DSH gives monoclinic Y2Si2Se7 (No. 12) a calculated electronic band gap of 1.61 eV.

TASK predicts that α-PbO2-type germanium(IV) oxide has a calculated electronic band gap of 3.51 eV. As measured, GeO2 (rutile, P42/mnm) has a band gap of 4.68 eV.

HSE06 gives chalcopyrite silver gallium ditelluride a calculated electronic band gap of 1.19 eV. In the lab, it shows a band gap of 1.15 eV.

r2SCAN predicts that rhombohedral FeInF6 (No. 148) (remark: not the ground state) has a calculated electronic band gap of 2.68 eV.

r2SCAN predicts that tetragonal BaCa2La (No. 123) has a calculated electronic band gap of 0.00 eV.

HSE06 gives rhombohedral Be2Mg2Se3Te (No. 160) (uniaxially strained by +1% along [1-100]) a calculated electronic band gap of 1.99 eV.

HISS gives orthorhombic ZrTa3Al2 (No. 42) (cell parameters taken from ZrTa3Ga2) a calculated electronic band gap of 0.00 eV.

rVV10 predicts that hexagonal MgGeSe2 (No. 186) (cell parameters taken from MgGeS2) has a calculated electronic band gap of 1.05 eV.

vdW-DF gives CsCl-type VRu a calculated electronic band gap of 0.00 eV. Experimentally, it has a band gap of 0 eV (CsCl type, a metal, no gap).

r2SCAN gives cubic ceric oxide ((001)-plane biaxial strain: -1.6%) a calculated electronic band gap of 2.21 eV. In experiments on unstrained CeO2 (fluorite, Fm-3m), the band gap is 3.2 eV (single crystal, UV-visible absorption).

BEEF-vdW predicts that TiZrSSe3 (P3m1) has a calculated electronic band gap of 0.00 eV.

GFN1-xTB (tight binding) predicts that orthorhombic SnSi7 (No. 35) (remark: doubtful: the gap is so narrow that the bands may be crossed or inverted) has a calculated electronic band gap of 0.08 eV.

PBEsol+SOC predicts that tetragonal TaNb2Pd3 (No. 123) has a calculated electronic band gap of 0.00 eV.

HISS+SOC gives PtPd2 (P-3m1) a calculated electronic band gap of 0.00 eV.

HSE06 gives V6Ga2C (Immm) a calculated electronic band gap of 0.00 eV.

PBEsol predicts that CoIr7 (Fm-3m) has a calculated electronic band gap of 0.00 eV.

r2SCAN gives tetragonal TiPtAl2 (No. 123) (cell parameters taken from TiNiAl2) a calculated electronic band gap of 0.00 eV.

r2SCAN+D3(BJ)-ATM predicts that tetragonal magnesium germanium diphosphide (No. 122) ((100)-plane biaxial strain: +2%) has a calculated electronic band gap of 1.72 eV. Experiment gives unstrained MgGeP2 (sphalerite, F-43m) a band gap of 2.0 eV.

r2SCAN predicts that cubic MgPdNiIn (No. 216) has a calculated electronic band gap of 0.00 eV.

HSE06 gives cubic TiCoPtCu (No. 216) a calculated electronic band gap of 0.00 eV.

evGW0@r2SCAN predicts that tetragonal Ca2AgAlS4 (No. 121) has a calculated electronic band gap of 3.63 eV.

HSE06+D3(BJ) predicts that trigonal Sn3PtS6Se2 (No. 156) has a calculated electronic band gap of 1.02 eV.

HSE12 gives tetragonal TiTaNbRu3 (No. 99) a calculated electronic band gap of 0.00 eV.

r2SCAN gives In7P6Sb (R3m) (+1.5% shear strain between [1-100] and [11-20]) a calculated electronic band gap of 0.00 eV.